compound & space group & case & method & remark & result & experiment \\
\hline
PdNiGe$_2$ & Pmn2$_1$, no. 31 & uniaxial [001] strain of +1.5% & MACE-MPA-0 (machine-learned potential) & - & strain energy per atom 0.837 meV/atom; axial stress under uniaxial loading (tensile positive) 1.190 GPa & - \\
EuPt$_2$As$_2$ & P4/nmm, no. 129 & - & PBE+U & - & largest on-site spin moment 6.710 μB & - \\
LaYAl$_2$O$_6$ & R32, no. 155 & uniaxial [0001] strain of -2.4% & GGA-PBE & - & calculated bandgap energy 4.41 eV & - \\
ZrSnS$_2$Se$_2$ & - & free-standing 2D crystal, -1% equibiaxial in-plane strain & RPBE & doubtful & WF 6.07 eV & - \\
rock-salt CdS & Fm-3m & - & GGA-PBEsol & - & a-axis lattice constant 5.406 Å; mass per unit volume 6.075 g cm⁻³; mean nearest-neighbour distance 2.703 Å; shortest bond length from Cd to its first coordination sphere 2.703 Å; maximum first-shell bond length around cadmium 2.703 Å & a = 5.464 Å (powder); CdS (wurtzite, P63mc): density 4.83 g/cm³ \\
Mo$_5$B$_6$ & Cmmm, no. 65 & (010) plane strained biaxially by +3% & r²SCAN & - & near-Fermi-level density of states (DOS, window half-width ≈ 0.4 eV) 0.424 states/eV per atom; strain energy per atom 31.59 meV/atom; average in-plane stress (tensile positive) 16.16 GPa & - \\
YbZnS2 & R-3m & at 6 GPa & GGA-PBE & - & relative volume change -6.791 % & - \\
InAg$_7$O$_4$ & C2/m, no. 12 & - & GGA-PBEsol & - & shortest bond length from O to its first coordination sphere 2.056 Å; maximum first-shell bond length around oxygen 2.283 Å & - \\